DFT results

compound & space group & case & method & remark & result & lab value \\
\hline
ceria (CeO₂) & - & - & r²SCAN+rVV10 & - & isotropic modulus of rigidity 81.1 GPa; isotropic Young's modulus 214 GPa; polycrystalline Poisson's ratio ν 0.319; single-crystal elastic constant C11 370 GPa; single-crystal elastic constant C12 110 GPa; single-crystal elastic constant C13 110 GPa & shear modulus = 82.7 GPa (cubic fluorite, ceramic, ultrasonic shear sound speed and XRD density), Young's modulus = 249 GPa (fluorite, polycrystal, 298 K), Poisson's ratio = 0.311 (cubic), C11 = 403 GPa (fluorite, single crystal, 298 K), C12 = 105 GPa (Brillouin scattering) \\
MnP-type CoP & - & - & GGA-PBE & - & site-resolved spin magnetic moment of Co 0.00 Bohr magnetons & - \\
GdSi & Pnma & - & HSE06+D3 & in its own antiferromagnetic order & magnetic moment 0.00 μ_B/atom & saturation moment per atom = 3.65 μB (single crystal, in a saturating field, 4.2 K, pulsed-field magnetization up to 40 T) \\
Li2CdGeS4 & Pmn21 & on the r2SCAN structure & evGW0 & - & theoretical minimum direct band gap 4.30 eV & optical gap = 3.15 eV (powder, direct, diffuse reflectance) \\
orthorhombic LiCuVO₄ & - & - & revPBE & it relaxed far from the starting structure; of the electrons alone, at long wavelengths & n 2.32; birefringence 0.563 & - \\
KSb & P2₁/c, no. 14 & on the r2SCAN+rVV10 structure & TASK & - & theoretical minimum direct band gap 1.51 eV & band gap = 0.9 eV \\
α-Mg₂SiO₄ & - & - & LDA & - & bulk modulus 137 GPa & bulk modulus = 127.5 GPa (forsterite, ultrasonic) \\
yttrium aluminum garnet (Y₃Al₅O₁₂) & - & - & vdW-DF2 & - & V/N 11.5 Å³/atom & volume = 10.80 Å³/atom (293 K, diffraction) \\
olivine LiMnPO₄ & - & - & r²SCAN+D4 & - & formation energy from the elements -2.47 eV/atom & - \\
PdCrO₂ & R-3m, no. 166 & - & BEEF-vdW & - & bulk modulus 157 GPa & - \\
m-LaVO₄ & - & - & vdW-DF-cx & - & formation energy from the elements -3.12 eV/atom & - \\
Cs₄Ge(P₂Se₆)₂ & Pca2₁, no. 29 & - & AM05 & it relaxed far from the starting structure & cell parameter a 15.416 Å; length of lattice vector b 7.668 Å; length of lattice vector c 25.217 Å & a = 14.327, b = 7.62, c = 24.63 Å (293 K, diffraction, on the paper's own axes) \\
CdFe₂O₄ spinel ferrite & - & - & HSE06+D3 & - & cell parameter a 8.664 Å & a = 8.69 Å (cF56) \\
MnNb2O6 & Pbcn & on the r2SCAN+rVV10 structure & HSE & on the structure from r²SCAN+rVV10 & optical permittivity ε_opt 5.02 & - \\
tetragonal CeC₂ & - & - & GGA-PBEsol & - & V/N 14.3 Å³/atom & volume = 16.21 Å³/atom (diffraction) \\
mullite-type Bi₂Ga₄O₉ & - & - & vdW-DF2 & - & cell parameter a 8.176 Å; length of lattice vector b 8.622 Å; length of lattice vector c 6.106 Å & a = 7.93, b = 8.31, c = 5.92 Å (diffraction, on the paper's own axes) \\
C15 GdFe₂ & - & - & LDA & - & V/N 14.3 Å³/atom & - \\
A15 Mo₃Ga & - & - & optB88-vdW & - & formation energy from the elements -0.13 eV/atom & formation enthalpy = -66.4 kJ/mol, or -0.172 eV/atom (powder, high-temperature direct synthesis calorimetry) \\
C15 LaRu2 & Fd-3m & - & LDA & - & magnetic moment 0.00 μ_B/atom & - \\
santarosaite (CuB₂O₄) & - & - & RPBE & in its own antiferromagnetic order & magnetic moment 0.00 μ_B/atom & - \\
Ca₃Ga₃TaSi₂O₁₄ & P321, no. 150 & - & optB86b-vdW & - & bulk modulus 108 GPa & - \\
K2S & Fm-3m & - & BEEF-vdW, with its ensemble's spread & - & formation energy from the elements -1.13 eV/atom & formation enthalpy = -1.315 eV/atom (298 K) \\
H-phase Ti₂CS & - & - & vdW-DF2 & - & formation energy from the elements -1.19 eV/atom & - \\
NaClO3 & P213 & - & PET-OMat (a learned potential that was trained on PBE), at its own relaxed structure and not DFT's & - & formation energy from the elements -0.66 eV/atom & formation enthalpy = -365.77 kJ/mol (298 K) \\